Computed values

compound; symmetry; case; observed; theory; remark; result
tantalum phosphide TaP2; C2/m; -; -; HSE06; without LO-TO splitting; maximum zone-center phonon frequency (no LO-TO splitting) 477 cm-1
intermetallic AgAl5; P2/m; -; -; PET-OMat-S (machine-learned potential); -; ΔH_f -0.01 eV per atom
sodium strontium bromide Na2SrBr4; C2/m; -; -; PBEsol+D3; -; ΔH_f -2.01 eV per atom
intermetallic TiW3; Fm-3m; -; -; PBEsol+DMFT; -; "largest paramagnetic-state d-shell local moment at long times 0.103 Bohr magnetons; largest instantaneous d-shell magnetic moment 1.588 Bohr magnetons; m*/m_band 1.047"
Ga2AlP2Sb; Imm2; -; -; MACE-MPA-0 (machine-learned potential); -; Debye temperature from elastic constants 348.0 K
barium copper nickel germanide Ba2CuNiGe6; Amm2; 2 GPa; -; PBEsol; -; atomic volume 19.6 Å³/atom
ordered InAl0.5Ga0.5S3; P1; -; -; PBEsol; -; static k value 10.4
InAu2Sb; Pm; +1.5% uniaxial strain along [010]; -; HSE06; doubtful: it relaxed to a cell whose proportions differ from the given one's by over 8%; "density of states within about 0.2 eV of the Fermi energy 0.338 states/eV per atom; mean Fermi speed 10.09 10⁵ m/s; E_strained − E_unstrained 0.647 meV/atom; uniaxial normal stress (compression negative) 0.574 GPa"
francium palladium hydride FrPdH2; Cmcm; -; -; PBEsol; -; atomic volume 22.2 Å³/atom
CsRbNa2TiTe4; P2; -; -; PBEsol; -; "reciprocal of the direction-averaged inverse hole effective mass 0.817 m₀; frequency of the highest optical mode at Γ in the computed cell 284.4 cm-1; alloy formation enthalpy from the C222 parent compounds Cs2Na2TiTe4 and Rb2Na2TiTe4 -1.195 meV/atom"
ordered WSe1.25S0.25Te0.5; P1; -; -; r2SCAN+D3(BJ); -; average distance d_avg from Se to the 3 nearest atoms 2.535 Å
Ag2CdGeS4; I-4; -; -; vdW-DF2; -; ΔH_f -0.50 eV per atom
strontium gold zinc silicide Sr2Au2ZnSi5; Amm2; uniaxial strain ε = -1% along [100]; -; r2SCAN+SOC; -; atomic volume 19.6 Å³/atom
tantalum phosphide Ta3P5; Cmcm; under biaxial strain of -1.5% in the (010) plane; -; r2SCAN+SOC; -; density of states within about 0.4 eV of the Fermi energy 0.517 states/eV per atom
ordered Ge0.25Si0.75; P-3m1; -; -; GFN1-xTB (tight binding); -; atomic volume 22.6 Å³/atom
Y4MoAl3; I4/mmm; -; -; HISS; -; calculated E_gap 0.00 eV
ordered IrGa0.75Al0.25; P4/mmm; -; -; vdW-DF-C09; -; atomic volume 13.9 Å³/atom
lanthanum germanide LaGe5; Immm; -; -; LDA; without LO-TO splitting; maximum zone-center phonon frequency (no LO-TO splitting) 213 cm-1
intermetallic Sc3PtGa5; P-62m; -; -; r2SCAN; -; density of states within about 0.2 eV of the Fermi energy 0.228 states/eV per atom
In3Ga3AlP7; R3m; -; -; LDA; doubtful: it includes the strain energy of another functional's geometry; ΔH_f -0.32 eV per atom
ramsdellite-type TiO2; -; 10 GPa; -; HISS; -; softest optical mode frequency at q = 0 (negative if unstable) 95.70 cm-1
LiTaOsGe; F-43m; -; -; PET-OMat-S (machine-learned potential); -; "polycrystalline longitudinal elastic wave velocity v_l 4.829 km/s; polycrystalline transverse sound velocity 2.596 km/s; Debye temperature from elastic constants 353.3 K"
intermetallic Pd5Au; P4/mmm; -; -; LDA; -; atomic volume 14.5 Å³/atom
titanium iridium germanide TiIrGe; F-43m; -; -; LDA; -; atomic volume 16.8 Å³/atom
La2TeSeH2; P-6m2; -; -; PBEsol; -; "elastic stiffness constant C13 38.07 GPa; elastic stiffness constant C33 142.1 GPa; elastic stiffness constant C44 51.48 GPa; Poisson's ratio from the Hill-averaged bulk and shear moduli 0.224; polycrystalline longitudinal elastic wave velocity v_l 4.593 km/s; polycrystalline transverse sound velocity 2.739 km/s"
intermetallic CuAgSn; P4/nmm; -; -; r2SCAN+rVV10; -; ΔH_f 0.15 eV per atom
magnesium germanide Mg2Ge; P-62m; -; -; r2SCAN; -; electron-phonon resistivity at 300 K 47.1 μΩ cm
D022 MoNi3; I4/mmm; -; -; EAM (force field); without LO-TO splitting; maximum zone-center phonon frequency (no LO-TO splitting) 292 cm-1
lanthanum lutetium oxide La3LuO6; P3m1; -; -; HSE06; -; calculated E_gap 5.42 eV
β-cristobalite SiO2; I-42d; under biaxial strain of +1.5% in the (100) plane; unstrained SiO2 (P3221): volume 12.55 Å³/atom (diffraction); PET-MAD-S 1.6+D3(BJ) (machine-learned potential); -; atomic volume 15.0 Å³/atom
YRhBC; P4/nmm; -; -; HSE06; -; softest optical mode frequency at q = 0 (negative if unstable) 103.8 cm-1
sodium scandium osmium hydride NaScOsH6; F-43m; -; -; r2SCAN; -; "softest optical mode frequency at q = 0 (negative if unstable) 164.6 cm-1; average electronic part of the relative permittivity 5.765; long-wavelength index of refraction (isotropic average) 2.401; double refraction (n_e − n_o) 0.000"